With DFT (r2SCAN), we obtain for Ga1 Pd2 Sb1 (Pmn21) a volume of 17.9 Å³ per atom. Calculations on LiPdCu2 (P4/mmm) with phonons alone in r²SCAN, at 300 K yield a mean free path of electrons at 300 K in r2SCAN of 28.3 nm. With DFT-PBEsol, we obtain for Au1 Cs1 Hg3 Sr1 (P3m1) a net magnetic moment of 0.00 μB per atom. With r²SCAN+rVV10 with independent particles and HSE06's gap, at long wavelengths, we obtain for SnClF (P4/nmm) a long-wave birefringence by independent particles of 0.191 and a long-wave refractive index by independent particles of 2.21. Calculations on Co1 H1 O5 P1 Zn1 (P-1) with r²SCAN+U yield a density of 3.70 g/cm³ and an energy above competing phases of -7 meV/atom. Calculations on Na2Ca2NCl3 (R-3m) with evGW0 from PBE yield a least direct gap by evGW0 of 4.14 eV. Calculations on Ba1 Cl6 La1 Na1 (P3) with hybrid DFT (HSE06) yield a computed band gap of 6.11 eV. With r²SCAN, from the Fermi surface, we obtain for Ag1 Ir2 S4 (Fd-3m) a mean plasma frequency of 2.09 eV. Calculations on B5 C1 K1 (Pnma) with G0W0 with the Wannier-Mott model (from r²SCAN) yield an energy of the lowest direct exciton by G0W0 and the Bethe-Salpeter equation of 2.26 eV. With r²SCAN+D4, we obtain for TiO(OH)2 (Amm2) a density of 3.16 g/cm³. Calculations on Sn2IF3 (Cmcm) with hybrid DFT (HSE06) yield a computed least direct gap of 3.32 eV. Calculations on As1 Ga1 O4 (Cmcm) with hybrid DFT (HSE06) yield a computed band gap of 4.05 eV. Calculations on Au1 Pd1 Te4 (P2/m) with r²SCAN+rVV10 yield a net magnetic moment of 0.00 μB per atom. With r²SCAN, averaged at 300 K, we obtain for K2 O2 (Cmce) a mean hole mass of 8.22 mₑ. Calculations on Ca2 Ge1 (P63/mmc) with r²SCAN+rVV10 yield a density of 3.25 g/cm³, an energy above competing phases of 54 meV/atom, a cohesive energy of 3.51 eV/atom and a states at Fermi level of 0.06 per eV per atom. With DFT-PBE, we obtain for Rh2 Sc1 Sn1 (Fm-3m) a net magnetic moment of 0.00 μB per atom. With hybrid DFT (HSE06), we obtain for O2 S1 Y2 (Immm) a computed band gap of 4.13 eV. Measurements on O2 S1 Y2 (P-3m1) find a band gap of 4.6 eV. With PBEsol with the coupling to phonons, we obtain for Au2 Pb1 Th1 (Fm-3m) a Sommerfeld coefficient γ of 4.36 mJ/(mol K²). Calculations on Ba2 O6 Pa1 Sc1 (R-3) with r²SCAN+rVV10 yield a net magnetic moment of 0.00 μB per atom. With DFT (r2SCAN), we obtain for Na1 O6 Te2 (P1) a formation energy of -1.20 eV per atom. Calculations on Ba4 Pd3 Si5 (Pmm2) with DFT (r2SCAN) yield a root-mean-square Fermi velocity of 2.71 10⁵ m/s. Calculations on I2 Sn1 (C2/m) with optB86b-vdW yield a density of 5.01 g/cm³ and an energy above competing phases of 22 meV/atom. When I2 Sn1 (C2/m) is measured, the density is 5.28 g/cm³ (298 K). Calculations on Al2 Ge2 Na1 (P-3m1) with DFT (r2SCAN) yield a computed band gap of 0.00 eV. Calculations on K3NaH4 (Pm-3m) with HSE06+D3 yield a net magnetic moment of 0.00 μB per atom.